Calculated properties

As measured, ZnGeAs2 (I-42d) has a refractive index of 3.5 (experimental value quoted from a compilation). r2SCAN+D3(BJ) gives ZnGeAs2 (space group Pna21) (remark: doubtful) an average electronic part of the relative permittivity of 12.43 and an orientationally averaged refractive index in the long-wavelength limit of 3.525. WC gives BiMoN3 (space group Cmcm) (-3% biaxial strain in the (001) plane) (remark: doubtful: the gap is so narrow that the bands may be crossed or inverted) a calculated bandgap of 0.05 eV. DFT-r2SCAN gives Ru6WNbSi4 (space group I4/mmm) a D(E) averaged from about 0.4 eV below to about 0.4 eV above E$_{F}$ of 0.464 states/eV per atom, a shear modulus (VRH average) of 123.2 GPa, a Hill Young's modulus E$_{H}$ of 322.9 GPa, a frequency of the highest optical mode at Γ in the computed cell of 423.6 cm^-1, a WRu$_{3}$Si$_{2}$–NbRu$_{3}$Si$_{2}$ mixing energy (P4/mmm endmembers as reference) of -1.132 meV per atom and a VRH Poisson's ratio of 0.310. r2SCAN+rVV10 predicts that Ag3Cu (space group I4/mmm) has an E$_{f}$ of 0.09 eV/atom. DFT-HSE06 predicts that Au$_{2}$HgSnS$_{3}$Te (space group Cm) (remark: doubtful: it includes the strain energy of another functional's geometry) has an E$_{f}$ of -0.14 eV/atom. DFT (LDA) predicts that HfTiSi (space group P4/nmm) has a D(E) averaged from about 0.2 eV below to about 0.2 eV above E$_{F}$ of 0.799 states/eV per atom. DFT-HSE06 predicts that MgLi$_{2}$SnS$_{4}$ (space group I-42m) has a volume of 22.1 Å^3/atom. PBEsol+U predicts that gallium arsenate (space group I-4) has a lowest zone-centre optic mode frequency (negative when imaginary) of 134.5 cm^-1.